WSbI (P-6m2), P = 4.5 GPa by r²SCAN => average DOS within approximately ±0.2 eV of the Fermi level 0.830 states/eV per atom
alpha-Cd3TeO6 by PET-MAD-S 1.6 (machine-learned potential) => cell volume per atom 13 Å³ per atom
Au2In2SnSb (gold indium tin antimonide) (Pmm2) by MACE-MPA-0 (machine-learned potential) => Voigt–Reuss–Hill shear modulus 7.34 GPa, VRH-averaged elastic modulus E 21.15 GPa, Poisson's ratio νH in the Hill approximation 0.441, aggregate compressional wave velocity VP 2.749 km/s, aggregate shear-wave velocity VS 0.891 km/s, Debye temperature from elastic constants 102.1 K
InAl3N4 (indium aluminum nitride) (P3m1), -3.6% strain along [0001], no Poisson relaxation by GGA-PBEsol => avg. NN distance rNN 1.886 Å, d_min(Al–first shell) 1.847 Å, longest Al bond length in the first coordination shell 1.920 Å
Hf2NbTi5Si8 (hafnium niobium titanium silicide) (Pmm2), (010) biaxial strain, ε = -2.4% by r²SCAN => length of lattice vector a 3.545 Å, cell length b 7.655 Å, cell length c 8.980 Å, mass per unit volume 6.227 g/cm³, avg. NN distance rNN 2.599 Å, d_min(Nb–first shell) 2.651 Å
γ-CuBr (F-43m), +3% biaxial strain in the (001) plane by GGA-PBEsol => cell volume per atom 22 Å³ per atom; vs experiment: unstrained CuBr (F-43m): volume = 23.09 Å³/atom (diffraction)
NiCuAl3 (P-3m1) by GGA-PBE => cell volume per atom 14 Å³ per atom
VS2 (vanadium sulfide) (P-3m1) by PBE+D3(BJ) => mean magnitude of the group velocity on the Fermi surface 3.403 10⁵ m/s
LiCoF4 (lithium cobalt fluoride) (P2_1/c) by GGA-PBE (remark: not the ground state; without LO-TO splitting) => highest-frequency Γ mode without LO–TO splitting 563 cm^-1
VFeC (vanadium iron carbide) (P3m1), P = 8 GPa by r²SCAN => average DOS within approximately ±0.2 eV of the Fermi level 0.612 states/eV per atom, mean magnitude of the group velocity on the Fermi surface 3.080 10⁵ m/s, spin polarization near the Fermi level 24.80 %, largest on-site spin moment 1.953 μB
Ga2AlAs2Sb (Imm2), uniaxially strained by +1.5% along [100] by r²SCAN => length of lattice vector a 4.189 Å, cell length b 4.130 Å, cell length c 17.37 Å, mass per unit volume 4.842 g/cm³, avg. NN distance rNN 2.511 Å, d_min(Sb–first shell) 2.618 Å
Gd2O2Te (I4/mmm), on the lattice of La2O2Te by GGA-PBE => largest on-site spin moment 6.763 μB
Cd3PAs (Cmme) by PET-MAD-S 1.6 (machine-learned potential) => lowest zone-centre optic mode frequency (negative when imaginary) -59.15 cm^-1
AuFeOS (R3m) by r²SCAN => largest on-site spin moment 1.977 μB
h-BN, uniaxially strained by +3% along [0001] by HSE => theoretical smallest direct gap 4.997 eV; vs experiment: BN (hexagonal (h-BN), P63/mmc): smallest direct gap = 6.4 eV (film, 300 K, photocurrent spectroscopy)
Sn2Si3CGe4 (Imm2), +1% biaxial strain in the (001) plane by PET-OMAD-S (machine-learned potential) => cell volume per atom 21 Å³ per atom